Simulation summary

Compound, Space group, System, Method, Volume per atom [Å^3/atom], experiment
rutile vanadium dioxide, P4_2/mnm, uniaxial strain ε = -2.25% along [110], r2SCAN meta-GGA, 9.6, unstrained VO2 (P42/mnm): volume 9.77 Å³/atom (diffraction)
Ge4Si5C3, P3m1, +0.8% equibiaxial strain in (0001), GGA-PBEsol, 16.0, -
Na3TaF8, C2/c, +2% biaxial strain in the (100) plane, PET-OMat-S+D3(BJ) (machine-learned potential), 12.8, unstrained Na3TaF8 (C2/c): volume 12.42 Å³/atom (diffraction)
Ti4CuAl, P4/mmm, -1.5% biaxial strain in the (110) plane, r2SCAN meta-GGA, 15.7, -
PtAg3, I4/mmm, -, GGA-PBEsol, 16.1, -
AgNiIn2, P3m1, -, r2SCAN meta-GGA, 19.2, -
ordered Al0.5Ga0.5B2, Immm, -, AM05, 8.8, -
C4O2Se4, P21/c, at 6 GPa, DFT-LDA, 14.2, -
Sr3Bi2O4Te2, R-3m, -, rVV10, 22.4, -
AgHgF3, Pm-3m, -, PET-OMat-S (machine-learned potential), 18.7, -
SrAu2O2, I4_1/amd, -, r2SCAN meta-GGA, 17.6, -
BaRu2SiP, I4mm, -, GGA-PBEsol, 19.3, -